DFT results

Ti5Re3OsPd in P4/mmm by r2SCAN => ρ_calc 12.13 g/cm^3, E_compound − E_competing phases 10 meV/atom, cohesion energy 6.41 eV/atom, density of states at the Fermi level 0.48 per eV per atom
Cs2NaYBr6 in I4/m by HSE06 => computed electronic band gap 5.51 eV
aurous iodide (AuI) in Cmcm by rev-vdW-DF2 => formation energy per atom 0.07 eV/atom; vs measured: AuI (P42/ncm): formation enthalpy = 0 eV/atom (powder, 298.15 K, evaluated thermochemical table)
Ba4PtSe3 in I4/mmm by HSE06 => computed minimum direct band gap 2.80 eV, computed SOC-corrected band gap 2.56 eV
Sc3Ge6SbTe12 in C2/m by r2SCAN+rVV10 => ρ_calc 5.77 g/cm^3, cohesion energy 3.68 eV/atom
RuGe20Te2 in P-3m1, neutral Ge vacancy, Ge-rich by r2SCAN+rVV10 => formation energy E_f 1.46 eV
Sr4MnTi3O12 in Im-3m by r2SCAN+U => volume per atom 11.7 Å^3/atom
Mn4SiBi2 in I4/mcm by r2SCAN, with faces that a learned potential relaxed and DFT didn't => nanoparticle formation energy ΔE_f at a size of 5 nm, using slab models relaxed only with a machine-learned interatomic potential 0.086 eV/atom